Calculated properties

compound	space group	system	method	calculated bandgap energy [eV]	measured
monoclinic MnPO3	C2/m, monoclinic	-	r²SCAN0	5.7	-
hexagonal GaTi6As	P-6m2, hexagonal	+2% biaxial strain in the (0001) plane, other dimensions held	RPBE	0.0	-
trigonal WTaS2Se2	P3m1, trigonal	at 4 GPa	PBE+D3(BJ)	0.0	-
trigonal ordered GaTe0.25Se0.75	P3m1, trigonal	+1% biaxial strain in the (0001) plane	HSE06@PBE	0.8	-
rhombohedral ordered CdS0.75Se0.25	R3m, rhombohedral	-	PBE	0.7	-
rhombohedral MoSTe	R3m, rhombohedral	-1.5% biaxial strain in the (0001) plane	PBE0	1.5	-
La3YO6	Pm	-1% biaxial strain in the (001) plane	HSE06@PBE	5.5	-
tetragonal Nb2ScKO6	P4/mmm, tetragonal	-	MS2	0.0	-
tetragonal ZrGa2CaO6	I-42m, tetragonal	at 5 GPa	PBE0@PBE	5.4	-
4H-silicon carbide	-	+1.2% shear strain between [11-20] and [1-100]	PBEsol	2.0	unstrained SiC (4H, P63mc): band gap 3.26 eV (300 K)
gamma-silicon nitride	Fd-3m, cubic	+1.8% shear strain between [001] and [110]	HSE06@PBE	4.5	unstrained Si3N4 (Fd-3m): band gap 4.85 eV (powder, soft X-ray emission and absorption)
monoclinic Si6Ge5C	Cm, monoclinic	+3.6% shear strain between [001] and [010]	GFN1-xTB (tight binding)	0.1	-
hexagonal ordered Hg0.5Zn0.5S	P6_3mc, hexagonal	-	HSE06@PBE	1.4	-
fcc ruthenium	-	-	optB88-vdW	0.0	Ru (phase not stated): band gap 0 eV (a metal, no gap)
trigonal RuMo7N8	P-3m1, trigonal	-0.5% biaxial strain in the (0001) plane	r²SCAN	0.0	-
cubic lanthanum zirconate	Fd-3m, cubic	-2.4% uniaxial strain along [001]	HSE06@PBE	5.6	-